Be16Hg15MgTe32 [I-4] by HSEsol -> enthalpy of formation -0.39 eV per atom
Nb8O14Ra [Pbam] by r2SCAN meta-GGA -> crystal density 6.84 g cm⁻³, E_hull (compound itself excluded from the hull) 7 meV/atom, energy of cohesion 6.79 eV per atom
Nb2O15P4 [P21] by r2SCAN meta-GGA -> single-particle level of the hole polaron measured from the VBM 2.75 eV, self-trapped hole (STH) binding energy 1.081 eV
Ag2CdSnSe2S2 [C2], Rh on Sn's site by the study of a defect (r2SCAN+rVV10, against HSE06's band edges) -> ΔEf of the defect at midgap under optimal growth conditions for its formation 2.38 eV
Ba2O6SrW [C2/m] by a hybrid's calculation of manganese's light (HSE06 ΔSCF on r2SCAN+U's structure, scaled to measurement) -> Eem(Mn²⁺) 2.058 eV
Sb6O8Se [R-3] by HSE06 hybrid DFT -> calculated minimum direct band gap 2.88 eV, calculated band gap in the presence of spin-orbit coupling 2.66 eV, crystal density 5.64 g cm⁻³, E_hull (compound itself excluded from the hull) 85 meV/atom
BGdN2 [R-3c] by r2SCAN+rVV10 -> enthalpy of formation -1.65 eV per atom
Ca6HfO8 [Fm-3m] by r2SCAN meta-GGA -> O vacancy formation energy E_vac at the surface 6.23 eV
Sc2Se2Te [Fddd] by HSE06 with spin-orbit coupling -> Eg (HSE06+SOC) 0.38 eV, signed inversion gap at the HSE06 level (positive if normal, negative if inverted) 1.08 eV
CuIn4Li (211) [I4/mcm] by r2SCAN meta-GGA -> surface energy γ 0.54 J/m2
Ge2TeSe [R-3m] by QSGW -> minimum direct band gap (QSGW) 0.52 eV
Ag2BiTb5 [I4/mcm] by r2SCAN meta-GGA -> bulk modulus K 60 GPa
Ba8Ti3Nb4O24 [P3m1] by r2SCAN meta-GGA -> V/N 14.1 Å³ per atom
CdMgTe2 [P-4m2] by r2SCAN+rVV10, harmonic -> r2SCAN frequency of the lowest optical mode at Γ (negative values denote imaginary frequencies) 43 cm-1, max. phonon frequency at q = 0 (r2SCAN, without NAC) 260 cm-1, ω_min at cell-doubling q-points (r2SCAN, negative if imaginary) 28 cm-1, wavenumber of the largest imaginary mode at the r²SCAN level (written as negative, 0 if absent) 0 cm-1, ω_max (r2SCAN) 284 cm-1, mean vibrational frequency from the r²SCAN functional 131 cm-1
Ca5LaPd6 [Cmmm], pH: 7 by a Pourbaix diagram (r2SCAN, with tabulated energies of ions and oxides) -> ΔG_pbx (pH 7, 1.23 V) 3.81 eV per atom, mole fraction of constituent elements other than O and H leached or evolved as gas at 1.23 V, pH 7 50 %, Pilling–Bedworth ratio for the O-containing solids formed at pH 7 and 1.23 V 0.6
CsO4PZn (110) [Pna21] by r2SCAN+rVV10 -> surface energy γ 0.59 J/m2
defect chalcopyrite Ga2Te4Zn by HSE06 hybrid DFT -> enthalpy of formation -0.50 eV per atom
AuSi [Pnma] by r2SCAN meta-GGA -> calculated band-gap energy 0.00 eV
Dy4LiS5 [I4/m] by r2SCAN+rVV10 -> V/N 20.3 Å³ per atom
spinel CdSe4Y2 by HSE06 hybrid DFT -> calculated band-gap energy 1.49 eV
In5LaPd [P4/mmm] by r2SCAN+rVV10 -> magnetic moment per atom 0.00 μB per atom
As2Te3 [P21/m] by HSE06+D3 -> enthalpy of formation 0.01 eV per atom [expt.: As2Te3 (monoclinic, C2/m): formation enthalpy = -37.7 kJ/mol, or -0.0781 eV/atom (298.15 K)]
HgZn2S3 [Fdd2] by HSE06 hybrid DFT -> calculated minimum direct band gap 2.15 eV, calculated band gap in the presence of spin-orbit coupling 2.13 eV
FeSbSe [P21/c] by r2SCAN meta-GGA -> magnetic moment per atom 0.00 μB per atom
Bi2La4O [P4/nmm] by r2SCAN+rVV10 -> elongation of the Wulff polyhedron 1, particle flatness (Wulff model) 1.27, proportion of the equilibrium particle surface occupied by the dominant facet type 30 %, weighted surface energy of the Wulff shape 0.81 J/m2, ΔEf (5 nm particle) -1.445 eV per atom, sphericity (Wulff construction) 0.92
CaNiBN [P4/nmm], neutral N vacancy by r2SCAN meta-GGA -> change in total cell magnetization due to one vacancy 0.00 μ_B
Ca2MnSi2O7 [P-421m] by HSE06 hybrid DFT -> magnetic moment per atom 0.00 μB per atom
Mg2Nb2NiO8 (11-1) [C2/c] by r2SCAN meta-GGA -> surface energy γ 1.24 J/m2
wolframite-type O4ScTa by r2SCAN meta-GGA -> shear elastic modulus 79 GPa, tensile modulus 209 GPa
AsS3Zn [C2/m] by r2SCAN+rVV10 -> magnetic moment per atom 0.00 μB per atom
Fe3Ga2Mn [Cmmm] by r2SCAN meta-GGA -> shear elastic modulus 57 GPa, tensile modulus 149 GPa
IrSiTa (012) [Pnma] by r2SCAN meta-GGA -> vacuum work function 4.54 eV